DFT results

LDA gives intermetallic HfAgNiCu [Pmmm, #47] a V/N of 14 Å3/atom.
evGW@r2SCAN gives lanthanum aluminum chloride (LaAlCl6) [Fm-3m, #225] a theoretical band gap of 7.9 eV.
optB86b-vdW predicts that cobalt palladium silicide (CoPd3Si8) [Cmmm, #65] (with the lattice vectors of CoNi3Si8) has a theoretical band gap of 0.0 eV.
r2SCAN+rVV10 gives CoP2O6 (cobalt(II) metaphosphate) [P-31m, #162] (remark: not the ground state) a V/N of 9 Å3/atom. In experiments on CoP2O6 (C2/c), the volume is 11.84 Å³/atom (diffraction).
HSE06 gives InGaPSb [P21/m, #11] (remark: without LO-TO splitting) an ω_max(Γ) of 330 cm^-1.
HSE06 gives cadmium zinc indium oxide (CdZn2In2O6) [R3m, #160] (under biaxial strain of +3% in the (11-20) plane) a lowest zone-center optical phonon frequency (negative if imaginary) of 46.71 cm^-1.
HSE06 gives ordered Mg0.2Cd0.8Se [I-4, #82] (with the lattice vectors of MgCd4S5) a theoretical lowest direct bandgap of 2.303 eV.
PBEsol predicts that Li2CdSnTeSe3 [Cm, #8] (remark: doubtful) has a hole effective mass m_h* harmonically averaged over directions of 0.363 m0.